First-principles data

Crystal	Space group	System	measured	Functional	Remark	Result
rhombohedral Bi3SbS6	R3m, rhombohedral	-	-	PBE+D3	-	conduction-band effective mass 0.22 mₑ
EuNi2GaSi	I4mm	-	-	PET-OMat-S (machine-learned potential)	without LO-TO splitting	highest phonon wavenumber at q = 0 (without LO–TO splitting) 350 cm⁻¹
monoclinic GaAl2B2N5	Cm, monoclinic	[001] axis strained by +2%, remaining dimensions unchanged	-	GGA-PBEsol	-	avg. NN distance rNN 1.697 Å; d_min(N–first shell) 1.572 Å; longest N–neighbour distance in the first coordination sphere 1.930 Å
hexagonal SiSn	P63mc, hexagonal	-	-	GGA-PBEsol	doubtful: the gap is so narrow that the bands may be crossed or inverted	calculated band-gap energy 0.10 eV
CuAu-ordered GaAlN2	-	-	-	DFT-LDA	-	conduction-band effective mass 0.26 mₑ
orthorhombic V2TaMoO8	Cmmm, orthorhombic	-	-	GGA-PBEsol	-	DOS near EF (about ±0.4 eV) 0.511 states/eV per atom; spin polarization near the Fermi level 66.83 %; largest atomic spin magnetic moment 1.211 Bohr magnetons
hexagonal SbI3	P63, hexagonal	-	SbI3 (R-3): volume 42.20 Å³/atom (diffraction)	PET-OMat-S+D3(BJ) (machine-learned potential)	-	mean atomic volume 40.5 Å³/atom
TiTaC2	R-3m	-	-	MACE-MPA-0 (machine-learned potential)	-	E_f -0.82 eV/atom
hcp Ni	P63/mmc	-	Ni (Fm-3m): volume 10.94 Å³/atom (293 K, diffraction)	revPBE	-	mean atomic volume 11.2 Å³/atom
CaCoO2	P4/mmm	+2% uniaxial strain along [100], other dimensions held	-	GGA-PBE	-	avg. NN distance rNN 2.060 Å; d_min(O–first shell) 1.901 Å; longest O–neighbour distance in the first coordination sphere 1.940 Å
triclinic Si2As3PO14	P1, triclinic	(001) in-plane biaxial strain of -1%	-	PET-OMAD-S (machine-learned potential)	-	mean atomic volume 10.4 Å³/atom
cubic Li2TaNbO6	Fm-3m, cubic	under an applied pressure of 7.5 GPa	-	r²SCAN	doubtful	harmonic mean of the directional hole effective masses 1.571 mₑ